{"compound": "Ga2Se2Te", "space_group": "R-3m", "method": "r2SCAN+rVV10", "mean density of states in a window of roughly ±0.2 eV centred on E_F [states/eV per atom]": 0.257}
{"compound": "Hf2Ti3CN4", "space_group": "R3m", "system": "-3% isotropic strain within the (0001) plane", "method": "GGA-PBE", "mean density of states in a window of roughly ±0.2 eV centred on E_F [states/eV per atom]": 0.346, "strain energy E_s [meV atom⁻¹]": 31.45, "average in-plane stress (tensile positive) [GPa]": -16.40}
{"compound": "GaAlO3", "space_group": "Cm", "system": "-0.5% biaxial strain in the (001) plane", "method": "GGA-PBE", "longest O bond length in the first coordination shell [Å]": 2.105, "strain component in the direction normal to (001) [%]": 0.278}
{"compound": "Na4SnO3", "space_group": "Cc", "system": "-1.6% isotropic strain within the (100) plane", "method": "GLLB-SC", "direction-averaged hole mass m_h (harmonic mean) [m₀]": 2.229}
{"compound": "Hf2ZrN2", "space_group": "R-3m", "system": "-1.2% isotropic strain within the (10-10) plane", "method": "GGA-PBE", "atomic volume [Å³ per atom]": 13.9}
{"compound": "MgSiO3", "space_group": "Cm", "method": "HSE06@PBE", "calculated bandgap [eV]": 3.61, "measured": "MgSiO3 (enstatite, Pbca): band gap = 8.8 eV (300 K, normal-incidence specular reflectance)"}
{"compound": "AuLiBrI", "space_group": "P3m1", "method": "PBE+D3(BJ)", "direction-averaged hole mass m_h (harmonic mean) [m₀]": 0.706}
{"compound": "Al2GeSiO7", "space_group": "Cm", "system": "-0.5% isotropic strain within the (001) plane", "method": "rigid-ion Morse (force field)", "strain energy E_s [meV atom⁻¹]": 0.586, "average in-plane stress (tensile positive) [GPa]": -1.826}
{"compound": "Hf3V2", "space_group": "P3m1", "system": "in the Hf3Ta2 lattice", "method": "LDA", "magnetic moment [μ_B/atom]": 0.00}
{"compound": "RbSrLaWO6", "space_group": "F-43m", "method": "GGA-PBE", "atomic volume [Å³ per atom]": 16.1}
{"compound": "RuNiCu2", "space_group": "R3m", "method": "MACE-MPA-0 (machine-learned potential)", "single-crystal elastic constant C44 [GPa]": 66.14, "Hill-averaged Poisson ratio": 0.319, "v_L (polycrystal) [km s⁻¹]": 5.328, "S-wave velocity of the polycrystalline material [km s⁻¹]": 2.748, "Debye temperature (elastic) [K]": 396.0}
{"compound": "β-Ti", "system": "external pressure of 2 GPa", "method": "MEAM (force field)", "atomic volume [Å³ per atom]": 17.1, "measured": "Ti (Im-3m) at ambient pressure: volume = 17.68 Å³/atom (298 K, diffraction)"}
{"compound": "CuGaO2", "space_group": "P4mm", "method": "LDA", "mean density of states in a window of roughly ±0.2 eV centred on E_F [states/eV per atom]": 0.356, "average electron speed at the Fermi level [10⁵ m/s]": 5.121}
{"compound": "baddeleyite-type HfO2", "method": "GGA-PBE", "minimum distance from O to its nearest neighbors [Å]": 2.054, "longest O bond length in the first coordination shell [Å]": 2.268}
{"compound": "ordered Sn0.125Si0.875", "space_group": "Amm2", "system": "in the GeSi7 lattice", "method": "GGA-PBEsol", "B_0 [GPa]": 107}
{"compound": "RuO4", "space_group": "P-43n", "system": "external pressure of 1 GPa", "method": "r2SCAN+D3(BJ)", "direction-averaged hole mass m_h (harmonic mean) [m₀]": 3.422}